r²SCAN gives a tetragonal SrPd2Ge2(100) slab in I4/mmm (6.6 Å film) a surface energy of 1.0 J/m2. SCAN predicts that a neutral aluminum antisite on the indium site in trigonal ordered In0.25Al0.75N in P3m1 (32-atom cell, from the pure elements) (remark: doubtful: it includes the strain energy of another functional's geometry) has a formation energy of -3.6 eV. In the lab, SiO2 (quartz, P3121) shows a band gap of 9.0 eV (approximate). RPBE+D3 gives SiO2 in Ima2 a computed widest gap near the Fermi level of 5.709 eV and a computed gap between filled and empty levels of 5.709 eV. Measurements on SiC (F-43m) find a formation enthalpy of -0.325 eV/atom (3C, 298 K). GGA-PBEsol gives 3C-SiC in F-43m a formation energy of -0.3 eV/atom. PET-OMat-S (machine-learned potential) predicts that a neutral hafnium antisite on the zirconium site in orthorhombic HfZrAl in Ima2 (24-atom cell, from the pure elements) has a formation energy of 0.1 eV. Experiment gives GaSb (P63mc) a band gap of 0.84 eV (nanostructure, monochromated valence EELS onset). r2SCAN+rVV10 predicts that wurtzite GaSb in P63mc has a computed band gap of 0.4 eV. r²SCAN predicts that triclinic ordered Sn0.75Si0.25S0.25Se1.75 in P1 has a mean distance from Si to its 4 nearest neighbours of 2.282 Å. DFT-LDA predicts that a neutral niobium antisite on the titanium site in hexagonal TiNbN2 in P-6m2 (36-atom cell) has a density of states within about 0.4 eV of the Fermi level of 0.425 states/eV per atom.